Simulation summary

Compound; Space group; System; Theory; Computed band gap [eV]; lab value
Bi3S6Sb; -; sheet; PW91; 0.88; -
LiCa2LaTi4O12; I4/mmm; at 8 GPa; HSE; 3.52; -
InSe4V; No. 14; -1% [010] uniaxial strain; DFT-LDA; 0.00; -
Sn4S5Se3; P3m1; +0.8% biaxial strain in the (0001) plane; HSE06@PBE; 1.26; unstrained SnS1.25Se0.75 (alloy, P-3m1): optical gap = 1.71 eV (300 K, piezoreflectance)
MoTi2Se6; C2/m; -; r²SCAN+rVV10; 0.00; -
Cu10ScSr; No. 191; -; r²SCAN; 0.00; -
B3V3N8; P-6; -3% uniaxial strain along [1-100]; GGA-PBEsol; 0.00; -
Hf3N4 (hafnium(IV) nitride); No. 220; +2.4% (001) biaxial strain; HSE06@PBE; 2.99; "unstrained Hf3N4 (cubic Th3P4 type, I-43d): band gap = 1.8 eV (nearly direct; spectroscopy combined with theory, soft X-ray spectroscopy)"
cubic Ba2BiTaO6; Fm-3m; +0.5% biaxial strain in the (110) plane; GGA-PBEsol; 2.50; Ba2BiTaO6 (R-3): band gap = 3.2 eV (film, 40 nm, optical absorption)
B2CoNi; No. 11; -2.4% [001] uniaxial strain; revPBE; 0.00; -
Ag2ZnSnS4 (silver zinc tin sulfide); No. 121; +0.75% (110) biaxial strain; HSE06@PBE; 1.20; -
InAl3O6; R-3; -; GW (G0W0 from PBE); 6.09; -